Simulation summary

At the PET-OMat-S (machine-learned potential) level, PdAgSn2Al2 (space group P-6m2) shows a volume per atom of 21 Å3/atom. At the DFT (PBEsol) level, In5Ag7 (space group Imm2) (uniaxially strained by +2.4% along [100]) shows a volume per atom of 19 Å3/atom. According to DFT (PBEsol), Al2Sc3Y2N7 (space group R3m) has a volume per atom of 11 Å3/atom. According to DFT (PBE), KI (space group Pm-3m) has a volume per atom of 41 Å3/atom. Measurements on KI (Fm-3m) find a volume of 43.78 Å³/atom (diffraction). At the PBE+D3 level, AgLiClBr (space group P4/mmm) (-2.4% isotropic strain within the (100) plane) shows a volume per atom of 21 Å3/atom. According to DFT (LDA), TiCu4S4 (space group I-42m) (-4.5% isotropic strain within the (001) plane) has a volume per atom of 16 Å3/atom. According to DFT (PBEsol), Y2TaNbO8 (space group P2) (at 12 GPa) has a volume per atom of 11 Å3/atom. At the DFT (PBEsol) level, Ga2Sr (space group P6/mmm) shows a volume per atom of 25 Å3/atom.